Al₂CS (11-20) (R3m, rhombohedral), 6.9 Å slab
functional: PBE0@PBE
calculated energy gap: 2.66 eV

ordered In₀.₇₅Ga₀.₂₅N (Pm, monoclinic), neutral point defect Vac_Ga, 32 atoms per supercell
functional: optB88-vdW
net spin magnetic moment per cell: 2.999 μ_B
maximum spin magnetic moment on a single atom: 0.649 μ_B

AlSc2InN4 (I4/mmm), Si substituting for N (next to 1 Al, 1 In and 4 Sc), 1 in 16
functional: PBEsol
length of lattice vector a: 4.516 Å
lattice constant c: 8.969 Å
mean dopant–neighbour distance over the 6 closest atoms: 2.422 Å
ΔV_atom/V_atom: 5.171 %

NbSiC₂ (P6₃mc, hexagonal), point defect As_C (next to 3 Nb and 1 Si), 1 in every 16 substituted
functional: r²SCAN+D3(BJ)-ATM
density of states within about 0.4 eV of the Fermi energy: 0.378 states/eV per atom

PtNiSi (I-4m2), (100) surface, 3.9 Å film
functional: PBEsol
mean nearest-neighbor separation: 2.347 Å
film thickness measured between the outermost atomic centers: 2.021 Å
minimum interatomic distance: 2.337 Å

Au5Sn (R32), Bi substituting for Sn, 1 in 4
functional: PBE+D3(BJ)
remark: doubtful
density of states within about 0.4 eV of the Fermi energy: 0.278 states/eV per atom

vacancy-ordered double perovskite Cs₂SnCl₆ (111), 17.9 Å slab
functional: HSE06@PBE
calculated energy gap: 4.10 eV
experiment: bulk Cs2SnCl6 (cubic vacancy-ordered perovskite, Fm-3m): optical gap 4.4 eV (powder, optical absorption)

ordered Mg₀.₅Hg₀.₅S (11-20) (R3m, rhombohedral), 6.1 Å slab
functional: PET-MAD-S 1.6 (machine-learned potential)
specific surface energy: 0.48 J m⁻²

SnPtSe₄ (C2/m, monoclinic), atomically thin sheet, 1 monolayer
functional: LDA
calculated lowest direct bandgap: 1.155 eV

Janus SnSSe (P3m1), sheet, 2 layers
functional: PBE+D3(BJ)
mean nearest-neighbor separation: 2.639 Å
out-of-plane distance between the outermost atoms: 8.993 Å
average spacing between neighboring layers: 5.917 Å

V₂RhCoGe₂ (Pmn2₁, orthorhombic)
functional: r2SCAN
atomic volume: 13.4 Å^3/atom

Ta₆CN₂ (P312, trigonal)
functional: PET-MAD-S 1.6 (machine-learned potential)
polycrystalline transverse sound velocity: 2.814 km/s
Debye characteristic temperature from elastic data: 392.8 K

ordered Al₀.₇₅In₀.₂₅ (I4/mmm, tetragonal)
functional: PBE
density of states within about 0.4 eV of the Fermi energy: 0.462 states/eV per atom

Ag₂Ni₃Sn₂ (010) (Cm, monoclinic), 10.0 Å slab
functional: PBEsol
specific surface energy: 1.23 J m⁻²

Sc₄AlGaN₆ (010) (C2/m, monoclinic), 9.2 Å slab
functional: r²SCAN+D3(BJ)
calculated energy gap: 1.34 eV

HfSiO₄ (110) (I4₁/amd, tetragonal), 9.3 Å slab
functional: PBE
remark: doubtful: it includes the strain energy of another functional's geometry
specific surface energy: 1.16 J m⁻²

NaSnN (11-20) (P6₃mc, hexagonal), 6.6 Å slab
functional: PBEsol
specific surface energy: 0.89 J m⁻²

InP, (110) surface slab, thickness ≈ 13 Å
functional: WC
E_vac − E_CBM: 4.30 eV

ordered W₀.₅Mo₀.₅Si₂ (100) (C2/m, monoclinic), 15.6 Å slab
functional: optB88-vdW
density of states within about 0.2 eV of the Fermi energy: 0.273 states/eV per atom

BaSrTi2O6 (P4mm), neutral O vacancy (site 2 of 4), 30-atom cell
functional: PBEsol
average outward displacement of the defect's nearest neighbors: 0.100 Å
maximum atomic displacement in the host lattice: 0.174 Å

ordered Hf₀.₅Zr₀.₅S₂ (Pc, monoclinic)
functional: PBE
average electron effective mass: 0.84 m_e

InBP₂ (P3m1, trigonal)
functional: LDA
remark: doubtful: the average over energy may be far from the value at the Fermi level itself, and can even change the other way
density of states within about 0.4 eV of the Fermi energy: 0.122 states/eV per atom

NiPt (11-20) (P-6m2, hexagonal), 5.4 Å slab
functional: PBEsol
mean nearest-neighbor separation: 2.461 Å
film thickness measured between the outermost atomic centers: 3.978 Å
minimum interatomic distance: 2.412 Å

Cd₂PCl (11-20) (P3m1, trigonal), 4.3 Å slab
functional: HSE03
calculated energy gap: 2.49 eV

B₆C₃SeS₂, neutral point defect Se_S in a sheet, 36 atoms per supercell
functional: HSE06
remark: doubtful
ionization potential: 5.11 eV

NiFe, (110) surface slab, roughly 9 Å in thickness, corresponding to a {100} face of the cubic parent
functional: PBEsol
length of lattice vector a: 3.488 Å
b-axis length: 3.534 Å
mean nearest-neighbor separation: 2.438 Å
out-of-plane distance between the outermost atoms: 6.961 Å

β-tin-type InSb (100) (I-4m2, tetragonal), 11.6 Å slab
functional: PBEsol
mean nearest-neighbor separation: 3.014 Å
film thickness measured between the outermost atomic centers: 9.377 Å
minimum interatomic distance: 3.011 Å

MgCd₂Zn₂CoO₆ (Cm, monoclinic)
functional: PBEsol
remark: doubtful: it includes the strain energy of another functional's geometry
E_f: -1.36 eV/atom

Co3FeNi2P4 (Pm)
functional: PBE
E_f: -0.51 eV/atom

ordered Sn₀.₇₅Ge₀.₂₅ (P-4m2, tetragonal)
functional: GFN1-xTB (tight binding)
ΔE_mix vs. Fd-3m Ge and Fd-3m Sn: -182.1 meV/atom

ferroelectric LiNbO₃
functional: MACE-MPA-0+D3(BJ) (machine-learned potential)
G_VRH: 51.74 GPa
Young's modulus E in the Hill approximation: 133.0 GPa
C11: 185.7 GPa
C12: 62.42 GPa
C13: 59.14 GPa
C33: 195.5 GPa
experiment: shear modulus 66.2 GPa (trigonal, single crystal, 293 K, Hill average of single-crystal constants, adiabatic, resonance), Young's modulus 170 GPa, C11 203 GPa (trigonal, 298 K), C12 54.63 GPa (296 K, ultrasonic velocities), C13 68.11 GPa (296 K, ultrasonic velocities), C33 245 GPa (single crystal)

Ga3NSb2 (I-4m2)
functional: r2SCAN
atomic volume: 21.9 Å^3/atom